| crystal | space group | system | theory | remark | result | experimental value |
|---|---|---|---|---|---|---|
| Ti2CuAl | Pmmm | - | DFT-LDA | - | DOS within ~0.2 eV of E_F 0.898 states/eV per atom; average Fermi velocity 3.398 10⁵ m/s | - |
| W2IrRh | P4/mmm | - | optB88-vdW | - | formation energy -0.23 eV/atom | - |
| tetragonal YC2 | I4/mmm | +2% uniaxial strain parallel to [110] | HISS | without LO-TO splitting | highest Γ-point phonon frequency 1782 cm^-1 | - |
| SrLa2Hg3 | P4/mmm | +4.5% shear deformation between [100] and [001] | PET-MAD-S 1.6 (machine-learned potential) | without LO-TO splitting | highest Γ-point phonon frequency 115 cm^-1 | - |
| Cu2GeSe3 | Imm2 | on the lattice of Cu2GeS3 | GGA-PBEsol | - | DOS within ~0.2 eV of E_F 0.095 states/eV per atom | - |
| LaPtCu4 | P-6m2 | - | GGA-PBEsol | - | volume per atom 15.8 Å^3/atom | - |
| Sr3Ti2ZrO9 | P-3m1 | - | GGA-PBEsol | - | electron effective mass 0.58 m₀ | - |
| Sr2Ru4Ge2AsP | Amm2 | (100) in-plane biaxial strain of -1% | r2SCAN+rVV10 | - | DOS within ~0.2 eV of E_F 0.427 states/eV per atom | - |
| Sr2InSi | Amm2 | - | DFT-LDA | - | DOS within ~0.2 eV of E_F 0.384 states/eV per atom; average Fermi velocity 3.416 10⁵ m/s | - |
| CsSrSb | P4/nmm | - | r²SCAN | without LO-TO splitting | highest Γ-point phonon frequency 136 cm^-1 | - |
| K2SeI4 | I4/mmm | - | DFT-LDA | - | volume per atom 38.1 Å^3/atom | - |
| TaTiCN | Imm2 | - | MACE-MPA-0 (machine-learned potential) | without LO-TO splitting | highest Γ-point phonon frequency 530 cm^-1 | - |
| Zn2SeTe | R3m | - | r²SCAN | - | calculated energy band gap 1.04 eV | ZnSe0.5Te0.5 (alloy, F-43m): band gap = 2.3 eV |
| MgCd4ZnS6 | P3m1 | - | GGA-PBEsol | - | wavenumber of the lowest-lying optical phonon at the Brillouin zone centre (negative if imaginary) 27.46 cm^-1; ⟨ε_∞⟩ 5.799; lattice thermal conductivity at 300 K, averaged over x, y and z 7.954 W/m-K; in-plane (⊥ c) lattice thermal conductivity at 300 K 8.850 W/m-K; average lattice thermal conductivity of the isotopically pure crystal at 300 K 8.233 W/m-K; long-wavelength index of refraction (isotropic average) 2.408 | - |
| Ba2AuCu2 | R-3m | on the lattice of Ba2RhCu2 | HSE | - | DOS within ~0.2 eV of E_F 0.562 states/eV per atom | - |
| hcp Co | - | - | EAM (force field) | - | wavenumber of the lowest-lying optical phonon at the Brillouin zone centre (negative if imaginary) 131.2 cm^-1 | - |
| InAs | P42/mnm | - | SCAN+rVV10 | - | volume per atom 29.6 Å^3/atom | InAs (F-43m): volume = 27.79 Å³/atom (diffraction) |
| Ta3ZrC4 | P-6m2 | - | r²SCAN | - | mass per unit volume 12.30 g/cm3; mean NN distance 2.240 Å; lattice constant a 3.139 Å; c lattice constant 10.79 Å; average distance from the Ta site to its 6 nearest neighbors 2.239 Å | - |
| CaAl2O4 | Fd-3m | - | r²SCAN | without LO-TO splitting | highest Γ-point phonon frequency 779 cm^-1 | - |
| Sr2CdBiSb | Cmc21 | - | HSE | - | calculated energy band gap 0.75 eV | - |
| CdZnHg2STe3 | Amm2 | - | LDA+U | - | mixing enthalpy with respect to Amm2 CdHg3STe3 and Amm2 CdZn3STe3 4.527 meV/atom | - |
| MgLaPd2Al | I-4m2 | - | PET-OMat-S (machine-learned potential) | - | Voigt–Reuss–Hill shear modulus 13.19 GPa; polycrystalline Young's modulus (Hill) 37.50 GPa; second-order elastic constant C11 89.03 GPa; second-order elastic constant C12 73.06 GPa; second-order elastic constant C13 72.98 GPa; second-order elastic constant C33 103.0 GPa | - |
| PbCdSe2 | R3m | - | HISS+SOC | - | calculated energy band gap 1.24 eV | - |
| Al4AsSb3 | P3m1 | - | GGA-PBEsol | - | lattice constant a 4.266 Å; c lattice constant 14.05 Å; mass per unit volume 4.112 g/cm3; mean NN distance 2.589 Å | - |
| AgNb3O8 | C2/c | - | HISS | - | calculated energy band gap 3.87 eV | - |
| SrCaBiSbO6 | R3 | - | r2SCAN+D4 | - | volume per atom 14.3 Å^3/atom | - |
| MgCd2SbClI2 | Pm | - | r²SCAN | doubtful | ⟨ε_∞⟩ 4.755; long-wavelength index of refraction (isotropic average) 2.181 | - |
| Ca2AgSn | Fm-3m | - | r2SCAN-L | - | formation energy -0.54 eV/atom | - |
| B20 PtAl | P213 | +1.5% shear deformation between [110] and [001] | EAM (force field) | without LO-TO splitting | highest Γ-point phonon frequency 310 cm^-1 | - |
| TaFeIr2 | I-4m2 | - | GGA-PBEsol | not the ground state | net spin moment 0.17 μB/atom | - |
| KO2Cl | C2/c | - | GGA-PBEsol | - | ε_s 4.4 | - |
| Au2ZnSnSeTe3 | Cm | - | PET-OMAD-S (machine-learned potential) | without LO-TO splitting | highest Γ-point phonon frequency 187 cm^-1 | - |